First-principles data

crystal	symmetry	system	functional	result	expt.
YCaB$_2$O$_6$	R-3	in the unit cell of BaYB$_2$O$_6$	DFT-PBEsol	lowest zone-center optical phonon frequency (negative if imaginary) 91.71 cm^-1	-
zinc-blende indium antimonide	F-43m	uniaxially strained by +1.2% along [110]	DFT-PBEsol	lowest zone-center optical phonon frequency (negative if imaginary) 173.3 cm^-1	-
ringwoodite (magnesium orthosilicate)	-	-	DFT-r2SCAN	lowest zone-center optical phonon frequency (negative if imaginary) 213.2 cm^-1; average κ$_L$ at 300 K 35.31 W/m·K; lattice thermal conductivity (κ$_{xx}$ + κ$_{yy}$ + κ$_{zz}$)/3 at 300 K with one isotope per element 36.53 W/m·K	Mg2SiO4 (forsterite, Pnma): thermal conductivity = 0.034 W/(cm K) (ceramic)
In$_2$Hf$_2$N	R-3m	-	DFT-PBEsol	lowest zone-center optical phonon frequency (negative if imaginary) 54.84 cm^-1; phonon-limited basal-plane resistivity at 300 K 17.39 μΩ·cm; phonon-limited resistivity along the c axis at 300 K 33.22 μΩ·cm; electron-phonon coupling constant λ 0.345; conduction-electron mean free path at 300 K 8.595 nm	-
Ag$_3$Na$_3$Sb$_2$	R-3m	-	DFT-PBEsol	lowest zone-center optical phonon frequency (negative if imaginary) 43.37 cm^-1	-
ordered In$_{0.75}$Ga$_{0.25}$P	P3m1	-	PBEsol+D3(BJ)	lowest zone-center optical phonon frequency (negative if imaginary) 43.63 cm^-1	-
Al$_4$PdRu$_3$	Pmmm	-	DFT-PBEsol	lowest zone-center optical phonon frequency (negative if imaginary) 117.5 cm^-1; electron-phonon coupling constant λ 0.276; conduction-electron mean free path at 300 K 12.53 nm	-
Ca$_2$LiNS	P4/mmm	-	DFT (LDA)	lowest zone-center optical phonon frequency (negative if imaginary) 88.26 cm^-1	-
RhIrBaO$_6$	P312	uniaxial [0001] strain of +1%, laterally clamped	DFT-PBEsol	lowest zone-center optical phonon frequency (negative if imaginary) 81.23 cm^-1	-
LaScO3	R-3	-	DFT-r2SCAN	lowest zone-center optical phonon frequency (negative if imaginary) 127.5 cm^-1; average electronic part of the relative permittivity 4.384; n$_{avg}$ (long-wavelength limit, mean over directions) 2.094; birefringence Δn (n$_e$ − n$_o$) -0.049	LaScO3 (Pnma): refractive index = 2.11 (film, ellipsometry at 400 nm)
zinc-blende indium phosphide	-	sheared by +5.4% between the [001] and [110] axes	DFT-HSE06	lowest zone-center optical phonon frequency (negative if imaginary) 294.0 cm^-1	-
WAlSe4	C2/m	-	DFT-HSE06	lowest zone-center optical phonon frequency (negative if imaginary) 55.79 cm^-1	-
GaCuPtIr	F-43m	-	PET-OMAD-S (machine-learned potential)	lowest zone-center optical phonon frequency (negative if imaginary) 128.0 cm^-1	-
BSi$_2$As	I-42d	-0.5% (100) biaxial strain	DFT-HSE06	lowest zone-center optical phonon frequency (negative if imaginary) 156.8 cm^-1	-
Mg4ZnS5	R3m	on the lattice of Mg4ZnSe5	DFT-r2SCAN	lowest zone-center optical phonon frequency (negative if imaginary) 50.67 cm^-1; average electronic part of the relative permittivity 4.069; n$_{avg}$ (long-wavelength limit, mean over directions) 2.017; birefringence Δn (n$_e$ − n$_o$) -0.029	-
TlKI$_2$	R3m	uniaxially strained by +3% along [11-20]	WC	lowest zone-center optical phonon frequency (negative if imaginary) 46.15 cm^-1	-